Computed values

Calculations on RbCuCl$_3$ (rubidium copper chloride) (C2/c) with r2SCAN+D3(BJ) yield a maximum site-projected spin moment of 0.578 μB.
Calculations on Gd$_2$O$_2$Te (I4/mmm) with HSE yield a maximum site-projected spin moment of 6.850 μB.
With LDA, we obtain for Ca3Mn2O7 (Cmc21) (remark: not the ground state) a maximum site-projected spin moment of 2.802 μB.
With r2SCAN+D3(BJ)-ATM, we obtain for Sr$_3$IrO$_6$ (strontium iridium oxide) (P2$_1$/c) (remark: not the ground state) a maximum site-projected spin moment of 1.393 μB.
With GGA-PBEsol, we obtain for a (100)-oriented surface of NaCuF$_3$ (sodium copper fluoride) (Pnma) (8.3 Å film) a maximum site-projected spin moment of 0.647 μB.
In the lab, NaNiO2 (C2/m) shows an ordered moment of 1 μB (monoclinic Jahn-Teller distorted layered structure, powder, for Ni, neutron diffraction). Calculations on O'3-NaNiO2 (C2/m) with r²SCAN yield a maximum site-projected spin moment of 0.848 μB.
Calculations on a (101)-oriented surface of GdNbO$_4$ (gadolinium niobium oxide) (I4$_1$/a) (4.7 Å film) with GGA-PBEsol yield a maximum site-projected spin moment of 6.801 μB.
With GGA-PBEsol, we obtain for KAgReBrCl5 (P1) a maximum site-projected spin moment of 2.090 μB and an excess enthalpy over a mechanical mixture of P312 KAgReCl$_6$ and P312 KAgReBr$_6$ of -0.809 meV per atom.